With EAM (force field), we obtain for Fe5Co4Ni (space group P4/m, #83) an elastic stiffness constant C44 of 124.0 GPa, a νH of 0.340, a polycrystalline longitudinal sound velocity of 5.569 km/s, a transverse elastic wave velocity in the polycrystal of 2.741 km/s and a Debye temperature ΘD from the average sound velocity of 407.1 K.
Calculations on RhAu8 (space group I4/mmm, #139) with MACE-MPA-0 (machine-learned potential) yield an elastic stiffness constant C44 of 38.55 GPa, a Γ-point frequency of the computational cell's topmost phonon branch of 132.6 cm⁻¹, a νH of 0.409, a polycrystalline longitudinal sound velocity of 3.191 km/s, a transverse elastic wave velocity in the polycrystal of 1.252 km/s and a Debye temperature ΘD from the average sound velocity of 162.3 K.
Calculations on Mg2STe (space group P3m1, #156) with DFT (PBEsol) yield an elastic stiffness constant C44 of 11.99 GPa, a νH of 0.358, a polycrystalline longitudinal sound velocity of 4.443 km/s, a transverse elastic wave velocity in the polycrystal of 2.092 km/s and a Debye temperature ΘD from the average sound velocity of 232.2 K.
Calculations on SrRu2O6 (space group P6_3/mcm, #193) with DFT (r2SCAN) yield an elastic stiffness constant C44 of 29.71 GPa, a νH of 0.348, a polycrystalline longitudinal sound velocity of 5.397 km/s, a transverse elastic wave velocity in the polycrystal of 2.605 km/s and a Debye temperature ΘD from the average sound velocity of 364.6 K.
Calculations on Mg9InGa2 (space group P4/mmm, #123) with PET-MAD-S 1.6 (machine-learned potential) yield an elastic stiffness constant C44 of 29.76 GPa and a νH of 0.243.
Calculations on CuZn8 (space group I4/mmm, #139) with PET-MAD-S 1.6 (machine-learned potential) yield an elastic stiffness constant C44 of 11.56 GPa, a νH of 0.428, a polycrystalline longitudinal sound velocity of 3.566 km/s, a transverse elastic wave velocity in the polycrystal of 1.267 km/s and a Debye temperature ΘD from the average sound velocity of 178.7 K.
With bond-order (force field), we obtain for Cd3Zn2Te5 (space group I-4m2, #119) an elastic stiffness constant C44 of 25.86 GPa, a νH of 0.306, a polycrystalline longitudinal sound velocity of 3.470 km/s, a transverse elastic wave velocity in the polycrystal of 1.836 km/s and a Debye temperature ΘD from the average sound velocity of 193.9 K.
Calculations on Cs2MgMnF6 (space group P4/mmm, #123) with DFT (r2SCAN) yield an elastic stiffness constant C44 of 44.79 GPa, a maximum spin magnetic moment on a single atom of 4.631 Bohr magnetons, a νH of 0.274, a polycrystalline longitudinal sound velocity of 4.993 km/s, a transverse elastic wave velocity in the polycrystal of 2.784 km/s and a Debye temperature ΘD from the average sound velocity of 371.1 K.
With PET-OMAD-S (machine-learned potential), we obtain for Ti3WRu2 (space group P4/mmm, #123) an elastic stiffness constant C44 of 66.33 GPa, a νH of 0.328, a polycrystalline longitudinal sound velocity of 5.470 km/s, a transverse elastic wave velocity in the polycrystal of 2.766 km/s and a Debye temperature ΘD from the average sound velocity of 378.0 K.
With PET-OMAD-S+D3(BJ) (machine-learned potential), we obtain for SbH4I (space group P4/nmm, #129) an elastic stiffness constant C44 of 11.27 GPa, a Γ-point frequency of the computational cell's topmost phonon branch of 1780 cm⁻¹ and a νH of 0.295.
Calculations on Mn2Pd3 (space group I4/mmm, #139) with MACE-MPA-0 (machine-learned potential) (remark: not the ground state) yield an elastic stiffness constant C44 of 83.46 GPa, a νH of 0.393, a polycrystalline longitudinal sound velocity of 4.513 km/s, a transverse elastic wave velocity in the polycrystal of 1.898 km/s and a Debye temperature ΘD from the average sound velocity of 257.2 K.
With SevenNet-0 (machine-learned potential), we obtain for La2Sc2BiSb (space group I4mm, #107) an elastic stiffness constant C44 of 15.46 GPa, a νH of 0.380, a polycrystalline longitudinal sound velocity of 3.420 km/s, a transverse elastic wave velocity in the polycrystal of 1.502 km/s and a Debye temperature ΘD from the average sound velocity of 163.1 K.
Calculations on C40 TaSi2 (space group P6_422, #181) with PET-OMat-S (machine-learned potential) yield an elastic stiffness constant C44 of 120.4 GPa, a νH of 0.212, a polycrystalline longitudinal sound velocity of 6.276 km/s, a transverse elastic wave velocity in the polycrystal of 3.795 km/s and a Debye temperature ΘD from the average sound velocity of 509.8 K. In the lab, it shows a C44 of 143.7 GPa (resonant ultrasound spectroscopy), a Poisson's ratio of 0.19 (295 K, resonant ultrasound) and a Debye temperature of 552 K (from elastic constants by resonant ultrasound spectroscopy).
With MACE-MPA-0 (machine-learned potential), we obtain for Mg2Cd2ZnTe5 (space group I-4m2, #119) an elastic stiffness constant C44 of 18.46 GPa and a νH of 0.335.
With SevenNet-0 (machine-learned potential), we obtain for Ti4C3Ge (space group P6_3/mmc, #194) an elastic stiffness constant C44 of 93.20 GPa and a νH of 0.281.
Calculations on In3PAs2 (space group P-3m1) with MACE-MPA-0 (machine-learned potential) yield an elastic stiffness constant C44 of 35.77 GPa, a νH of 0.314, a polycrystalline longitudinal sound velocity of 4.059 km/s, a transverse elastic wave velocity in the polycrystal of 2.113 km/s and a Debye temperature ΘD from the average sound velocity of 248.9 K.
Calculations on BaPt4In6 (space group I-42m, #121) with PET-MAD-S 1.6 (machine-learned potential) yield an elastic stiffness constant C44 of 44.47 GPa, a νH of 0.294, a polycrystalline longitudinal sound velocity of 3.805 km/s, a transverse elastic wave velocity in the polycrystal of 2.054 km/s and a Debye temperature ΘD from the average sound velocity of 239.9 K.
Calculations on Ti4InGeC2 (space group P-6m2, #187) with SevenNet-0 (machine-learned potential) yield an elastic stiffness constant C44 of 59.38 GPa, a νH of 0.311, a polycrystalline longitudinal sound velocity of 6.053 km/s, a transverse elastic wave velocity in the polycrystal of 3.173 km/s and a Debye temperature ΘD from the average sound velocity of 435.0 K.
With Stillinger-Weber (force field), we obtain for Zn2SeTe (space group I-42d, #122) an elastic stiffness constant C44 of 38.60 GPa, a νH of 0.313, a polycrystalline longitudinal sound velocity of 4.632 km/s, a transverse elastic wave velocity in the polycrystal of 2.418 km/s and a Debye temperature ΘD from the average sound velocity of 273.2 K.
With PET-MAD-S 1.6 (machine-learned potential), we obtain for Pb2Hg2SeS3 (space group P3m1, #156) an elastic stiffness constant C44 of 8.15 GPa, a Γ-point frequency of the computational cell's topmost phonon branch of 284.9 cm⁻¹, a mixing energy relative to PbHgS2 and PbHgSe2 in the P3m1 structure of 3.215 meV per atom, a νH of 0.370, a polycrystalline longitudinal sound velocity of 2.846 km/s and a transverse elastic wave velocity in the polycrystal of 1.291 km/s.
With PET-MAD-S 1.6 (machine-learned potential), we obtain for Hf7ZrC3N5 (space group P3m1, #156) an elastic stiffness constant C44 of 115.0 GPa and a νH of 0.227.
With PET-MAD-S 1.6 (machine-learned potential), we obtain for Bi2SbTe (space group R-3m, #166) (remark: doubtful: it relaxed to a cell whose proportions differ from the given one's by over 8%) an elastic stiffness constant C44 of 37.86 GPa, a νH of 0.341, a polycrystalline longitudinal sound velocity of 3.156 km/s, a transverse elastic wave velocity in the polycrystal of 1.552 km/s and a Debye temperature ΘD from the average sound velocity of 162.3 K.
With SevenNet-l3i5 (machine-learned potential), we obtain for NbAl2W12 (space group I4/m, #87) an elastic stiffness constant C44 of 89.57 GPa, a Γ-point frequency of the computational cell's topmost phonon branch of 318.0 cm⁻¹, a mixing energy relative to AlW4 and NbW4 in the I4/m structure of -6.954 meV per atom, a νH of 0.371, a polycrystalline longitudinal sound velocity of 4.847 km/s and a transverse elastic wave velocity in the polycrystal of 2.198 km/s.
With PET-OMat-S+D3(BJ) (machine-learned potential), we obtain for BSi2P (space group I-42d, #122) an elastic stiffness constant C44 of 115.8 GPa, a νH of 0.191, a hardness (Vickers, empirical estimate) of 14.50 GPa, a polycrystalline longitudinal sound velocity of 9.602 km/s, a transverse elastic wave velocity in the polycrystal of 5.937 km/s and a Debye temperature ΘD from the average sound velocity of 791.8 K.
With DFT (PBEsol), we obtain for Ca2AuO2Cl (space group R-3m, #166) an elastic stiffness constant C44 of 17.10 GPa, a νH of 0.344, a polycrystalline longitudinal sound velocity of 4.301 km/s, a transverse elastic wave velocity in the polycrystal of 2.098 km/s and a Debye temperature ΘD from the average sound velocity of 265.4 K.
Calculations on RuNi4Ga5 (space group P4/mmm, #123) with MACE-MPA-0 (machine-learned potential) yield an elastic stiffness constant C44 of 72.72 GPa, a νH of 0.360, a polycrystalline longitudinal sound velocity of 5.048 km/s, a transverse elastic wave velocity in the polycrystal of 2.362 km/s and a Debye temperature ΘD from the average sound velocity of 338.8 K.
With PET-OMat-S (machine-learned potential), we obtain for Ti2WRh (space group P4/mmm) an elastic stiffness constant C44 of 73.74 GPa, a νH of 0.332, a polycrystalline longitudinal sound velocity of 5.279 km/s, a transverse elastic wave velocity in the polycrystal of 2.646 km/s and a Debye temperature ΘD from the average sound velocity of 354.7 K.
With PET-OMAD-S (machine-learned potential), we obtain for Ti5AlSb2 (space group I4/mcm, #140) an elastic stiffness constant C44 of 44.60 GPa, a νH of 0.276, a polycrystalline longitudinal sound velocity of 5.687 km/s, a transverse elastic wave velocity in the polycrystal of 3.164 km/s and a Debye temperature ΘD from the average sound velocity of 405.2 K.
With PET-OMat-S (machine-learned potential), we obtain for ZrMn6AlIn3Sn2 (space group P-6m2, #187) an elastic stiffness constant C44 of 44.31 GPa, a Γ-point frequency of the computational cell's topmost phonon branch of 323.3 cm⁻¹, a mixing energy relative to ZrMn6AlSn5 and ZrMn6AlIn5 in the P-6m2 structure of 20.63 meV per atom, a νH of 0.230, a polycrystalline longitudinal sound velocity of 4.503 km/s and a transverse elastic wave velocity in the polycrystal of 2.666 km/s.
Calculations on Co3Cu4 (space group R3, #146) with MACE-MPA-0 (machine-learned potential) yield an elastic stiffness constant C44 of 59.54 GPa, a Γ-point frequency of the computational cell's topmost phonon branch of 226.0 cm⁻¹, a νH of 0.305, a polycrystalline longitudinal sound velocity of 5.214 km/s, a transverse elastic wave velocity in the polycrystal of 2.760 km/s and a Debye temperature ΘD from the average sound velocity of 406.9 K.
With PET-OMat-S (machine-learned potential), we obtain for Ir4RhAl5 (space group P4/mmm, #123) an elastic stiffness constant C44 of 122.7 GPa, a νH of 0.299, a polycrystalline longitudinal sound velocity of 5.396 km/s, a transverse elastic wave velocity in the polycrystal of 2.891 km/s and a Debye temperature ΘD from the average sound velocity of 402.2 K.
With DFT (PBEsol), we obtain for LiCuGa2Se4 (space group I-42m) an elastic stiffness constant C44 of 29.88 GPa, a Γ-point frequency of the computational cell's topmost phonon branch of 388.9 cm⁻¹, a νH of 0.313, a polycrystalline longitudinal sound velocity of 4.172 km/s, a transverse elastic wave velocity in the polycrystal of 2.176 km/s and a Debye temperature ΘD from the average sound velocity of 258.9 K.